Computed values

When InLi (Fd-3m) is measured, the volume is 19.53 Å³/atom (diffraction). At the GGA-PBEsol level, InLi [Fd-3m] shows a mean atomic volume of 19 Å³/atom. As measured, FeSb2O4 (P42/mbc) has a volume of 15.60 Å³/atom (diffraction). According to PBE+D3, FeSb2O4 [P42/mbc] (remark: D3 may have made this false) has a mean atomic volume of 16 Å³/atom. Experiment gives Li2MoO4 (R-3) a volume of 13.49 Å³/atom (150 K, diffraction). According to HSE06+D3, phenakite-type lithium orthomolybdate has a mean atomic volume of 13 Å³/atom. When In3Ce (Pm-3m) is measured, the volume is 25.80 Å³/atom (diffraction). According to rev-vdW-DF2, In3Ce [Pm-3m] has a mean atomic volume of 26 Å³/atom. Experiment gives Li2WO6Te (P21/c) a volume of 12.21 Å³/atom (293 K, diffraction). According to r2SCAN0, Li2WO6Te [P21/c] has a mean atomic volume of 12 Å³/atom. At the HSE06+D3 level, rhombohedral CsGeCl3 [R3m] shows a mean atomic volume of 31 Å³/atom. As measured, BiPS4 (Ibca) has a volume of 24.13 Å³/atom (diffraction). According to rev-vdW-DF2, BiPS4 [Ibca] has a mean atomic volume of 24 Å³/atom. When GdAlO3 (Pnma) is measured, the volume is 10.38 Å³/atom (295 K, diffraction). At the HSE06+D3 level, gadolinium orthoaluminate perovskite [Pnma] shows a mean atomic volume of 10 Å³/atom.